First-principles data

Within r²SCAN+D3(BJ), GaTlSTe (space group #156) (+1% isotropic strain within the (0001) plane) is found to have a unit-cell parameter a of 4.040 Å, a c-axis length of 16.54 Å, a D_calc of 6.162 g/cm^3, an average nearest-neighbor distance of 2.611 Å, a min. Tl–1NN distance of 2.605 Å and a maximum first-shell bond length around thallium of 2.845 Å.
Within DFT (PBEsol), PtCo₂FeN (space group #123) (+2% isotropic strain within the (001) plane) is found to have a unit-cell parameter a of 3.813 Å, a c-axis length of 3.766 Å, a D_calc of 11.61 g/cm^3, an average nearest-neighbor distance of 2.052 Å, a min. Fe–1NN distance of 1.883 Å and a maximum first-shell bond length around iron of 1.883 Å.
Within r²SCAN+D3(BJ), CH₃N₃O₂S (space group #2) is found to have a unit-cell parameter a of 5.597 Å, a length of lattice vector b of 5.938 Å, a c-axis length of 7.407 Å, a D_calc of 1.811 g/cm^3, an average nearest-neighbor distance of 1.214 Å and a min. O–1NN distance of 1.434 Å. In the lab, it shows a = 5.624, b = 5.95, c = 7.633 Å (single crystal, 120 K, single-crystal X-ray diffraction, on the paper's own axes).
CaGe₂O₅ (space group #2) (+1% isotropic strain within the (010) plane) was studied in hybrid DFT (HSE06), where its unit-cell parameter a equals 5.509 Å, its length of lattice vector b equals 5.505 Å, its c-axis length equals 6.970 Å, its D_calc equals 4.749 g/cm^3, its average nearest-neighbor distance equals 1.840 Å and its min. Ca–1NN distance equals 2.294 Å. In experiments on CaGe2O5 (P-1), c = 6.862 Å (powder X-ray diffraction, on the paper's own axes). In experiments on unstrained CaGe2O5 (phase not stated), the density is 4.86 g/cm³.
C₄H₁₆B₅NO₁₁ (space group #1) (-1.5% isotropic strain within the (001) plane) was studied in HSE06+D3, where its unit-cell parameter a equals 8.763 Å, its length of lattice vector b equals 9.226 Å, its c-axis length equals 9.809 Å, its D_calc equals 1.532 g/cm^3, its average nearest-neighbor distance equals 1.150 Å and its min. B–1NN distance equals 1.349 Å.
Within DFT (r2SCAN), Si (space group #12) is found to have a unit-cell parameter a of 13.84 Å, a length of lattice vector b of 3.851 Å, a c-axis length of 6.335 Å, a D_calc of 2.226 g/cm^3, an average nearest-neighbor distance of 2.340 Å and a conventional-cell β of 96.78 degrees. Experimentally, Si (phase not stated) has a density of 2.33 g/cm³ (p+ diffused layer).
Bi₂GeO₅ (space group #36) (-1.2% strain applied along the [010] axis) was studied in DFT (r2SCAN), where its unit-cell parameter a equals 15.82 Å, its length of lattice vector b equals 5.455 Å, its c-axis length equals 5.402 Å, its D_calc equals 8.128 g/cm^3, its average nearest-neighbor distance equals 1.962 Å and its min. O–1NN distance equals 1.734 Å. When Bi2GeO5 (Cmc21) is measured, a = 15.667, b = 5.493, c = 5.376 Å (diffraction, on the paper's own axes).
Within DFT (r2SCAN), InAgAu₄ (space group #65) is found to have a unit-cell parameter a of 4.955 Å, a length of lattice vector b of 8.903 Å, a c-axis length of 4.958 Å, a D_calc of 15.34 g/cm^3 and an average nearest-neighbor distance of 2.884 Å.
Within r²SCAN+D3(BJ), SbPSe (space group #129) is found to have a unit-cell parameter a of 3.614 Å, a c-axis length of 10.25 Å, a D_calc of 5.748 g/cm^3 and an average nearest-neighbor distance of 2.752 Å.
SrSiO3 (space group Pm-3m) was studied in hybrid DFT (HSE06), where its unit-cell parameter a equals 3.653 Å, its D_calc equals 5.578 g/cm^3 and its average nearest-neighbor distance equals 1.978 Å. In the lab, SrSiO3 (monoclinic, C2/c) shows a density of 3.65 g/cm³.
Within DFT (PBEsol), Ag₃CoSc₄ (space group #123) (+3.6% strain applied along the [001] axis) is found to have a unit-cell parameter a of 3.173 Å, a c-axis length of 14.48 Å, a D_calc of 6.407 g/cm^3, an average nearest-neighbor distance of 2.850 Å, a min. Co–1NN distance of 2.704 Å and a maximum first-shell bond length around cobalt of 2.704 Å.
BiIn₂Cu₃ (space group #38) was studied in DFT (r2SCAN), where its unit-cell parameter a equals 4.238 Å, its length of lattice vector b equals 4.238 Å, its c-axis length equals 13.13 Å, its D_calc equals 8.859 g/cm^3 and its average nearest-neighbor distance equals 2.643 Å.
Within DFT (r2SCAN), MoP₂ (space group #36) (at 12 GPa) is found to have a unit-cell parameter a of 3.093 Å, a length of lattice vector b of 11.03 Å, a c-axis length of 4.893 Å, a D_calc of 6.283 g/cm^3, an average nearest-neighbor distance of 2.233 Å and a min. Mo–1NN distance of 2.444 Å. In the lab, MoP2 (Cmc21) shows a = 3.145, b = 11.184, c = 4.984 Å (X-ray powder diffraction, on the paper's own axes).
Within DFT (PBEsol), hexagonal BiK₃ (space group #194) (at 1 GPa) is found to have a unit-cell parameter a of 5.980 Å, a c-axis length of 10.59 Å, a D_calc of 3.304 g/cm^3, an average nearest-neighbor distance of 3.487 Å, a min. Bi–1NN distance of 3.453 Å and a maximum first-shell bond length around bismuth of 3.881 Å. As measured, BiK3 (hexagonal, P63/mmc) at ambient pressure has a = 6.19, c = 10.955 Å and a density of 2.98 g/cm³ (calculated (X-ray) density).
Within r²SCAN+D3(BJ), WTiS₂Se₂ (space group #164) (+0.5% isotropic strain within the (0001) plane) is found to have a unit-cell parameter a of 3.324 Å, a c-axis length of 25.07 Å, a D_calc of 6.282 g/cm^3, an average nearest-neighbor distance of 2.460 Å, a min. Ti–1NN distance of 2.404 Å and a maximum first-shell bond length around titanium of 2.551 Å.
NiFr₂H₄ (space group #139) (at 3 GPa) was studied in hybrid DFT (HSE06), where its unit-cell parameter a equals 5.905 Å, its c-axis length equals 8.298 Å, its D_calc equals 5.839 g/cm^3, its average nearest-neighbor distance equals 1.945 Å, its min. Fr–1NN distance equals 2.997 Å and its maximum first-shell bond length around francium equals 2.997 Å.
Within DFT (PBEsol), CuNi₃Co₄ (space group #10) (-1% strain applied along the [010] axis) is found to have a unit-cell parameter a of 4.306 Å, a length of lattice vector b of 2.415 Å, a c-axis length of 8.145 Å, a D_calc of 9.450 g/cm^3, an average nearest-neighbor distance of 2.415 Å and a min. Ni–1NN distance of 2.415 Å.
Within DFT (r2SCAN), Ga₅N₂P₂As (space group #44) (-2% strain applied along the [010] axis) is found to have a unit-cell parameter a of 3.654 Å, a length of lattice vector b of 3.580 Å, a c-axis length of 25.22 Å, a D_calc of 5.170 g/cm^3, an average nearest-neighbor distance of 2.177 Å and a min. P–1NN distance of 2.296 Å.
WNbSe₅ (space group #11) (+2.4% isotropic strain within the (100) plane) was studied in r²SCAN+rVV10, where its unit-cell parameter a equals 9.319 Å, its length of lattice vector b equals 3.529 Å, its c-axis length equals 10.50 Å, its D_calc equals 7.068 g/cm^3, its average nearest-neighbor distance equals 2.515 Å and its min. W–1NN distance equals 2.511 Å.
PdBaF₅ (space group #71) was studied in DFT (r2SCAN), where its unit-cell parameter a equals 4.390 Å, its length of lattice vector b equals 6.715 Å, its c-axis length equals 8.932 Å, its D_calc equals 4.272 g/cm^3, its average nearest-neighbor distance equals 2.066 Å and its min. Ba–1NN distance equals 2.529 Å.
Within DFT (r2SCAN), TaScC₂ (space group #59) (-2% strain applied along the [100] axis) is found to have a unit-cell parameter a of 3.139 Å, a length of lattice vector b of 4.541 Å, a c-axis length of 6.509 Å, a D_calc of 8.946 g/cm^3, an average nearest-neighbor distance of 2.212 Å and a min. Sc–1NN distance of 2.274 Å.
Within HSE06+D3, GeS₂ (space group #137) (at 2 GPa) is found to have a unit-cell parameter a of 3.445 Å, a c-axis length of 10.71 Å, a D_calc of 3.575 g/cm^3, an average nearest-neighbor distance of 2.218 Å, a min. S–1NN distance of 2.218 Å and a maximum first-shell bond length around sulfur of 2.218 Å. In experiments on GeS2 (P42/nmc) at ambient pressure, a = 3.469, c = 10.975 Å (powder, Rietveld refinement). In experiments on GeS2 (phase not stated) at ambient pressure, the density is 3.01 g/cm³.
Ti3Co2PtSi3 (space group Cm) (+2% uniaxial strain along [001]) was studied in DFT (r2SCAN), where its unit-cell parameter a equals 13.06 Å, its length of lattice vector b equals 3.830 Å, its c-axis length equals 5.468 Å, its D_calc equals 6.700 g/cm^3, its average nearest-neighbor distance equals 2.359 Å and its min. Pt–1NN distance equals 2.451 Å.
C14H10 (space group P21) (at 2 GPa) was studied in HSE06+D3, where its unit-cell parameter a equals 8.058 Å, its length of lattice vector b equals 5.693 Å, its c-axis length equals 9.016 Å, its D_calc equals 1.439 g/cm^3, its average nearest-neighbor distance equals 1.134 Å and its min. H–1NN distance equals 1.078 Å. Experimentally, C14H10 (P21) has a = 8.472, b = 6.166, c = 9.467 Å (on the paper's own axes).